Computed values

TiNi6Si4 (space group P-6m2) / PBEsol / V/N: 12 Å³/atom
Cu₃MoAs₂ (space group P-4m2, No. 115) / r²SCAN / V/N: 15 Å³/atom
Ga₄In₂PSb₅ (space group P3m1, No. 156) / r²SCAN / V/N: 29 Å³/atom
WO3 (space group Pm-3m) / CHGNet 0.3.0 (machine-learned potential) / V/N: 14 Å³/atom; vs experiment: WO3 (P21/c): volume = 13.24 Å³/atom (diffraction)
Sc₄Au₃In (space group R-3m, No. 166), -1% (10-10) biaxial strain / PET-OMat-S (machine-learned potential) / V/N: 20 Å³/atom
PtSi2 (space group Fm-3m) / vdW-DF-cx / V/N: 16 Å³/atom
Zr3SiO (space group Cmcm) / OFR2 / V/N: 16 Å³/atom
Mg₃ZnGe₂O₈ (space group P-3m1, No. 164) / PBEsol / V/N: 11 Å³/atom
Ra₃CaO₄ (space group Cmmm, No. 65) / optB86b-vdW / V/N: 21 Å³/atom
ordered In₀.₅Ga₀.₅Se (space group C2/c, No. 15) / r2SCAN+rVV10 / V/N: 26 Å³/atom
MgZn₃S₃Se (space group Cm, No. 8) / PBEsol / V/N: 21 Å³/atom
YAlSi (space group P-6m2, No. 187) / PBEsol / V/N: 20 Å³/atom; vs experiment: YAlSi (Cmcm): volume = 19.57 Å³/atom (diffraction)
Au₃NbSe₄ (space group P-43m, No. 215) / LDA / V/N: 27 Å³/atom
KSeO₂F (space group P2₁/m, No. 11), uniaxial strain ∥ [100]: -0.8% / MACE-MPA-0 (machine-learned potential) / V/N: 21 Å³/atom
Cd2Rh2Ge (space group C2/m) / PBEsol / V/N: 17 Å³/atom
NiGaSn (space group F-43m) / N12 / V/N: 17 Å³/atom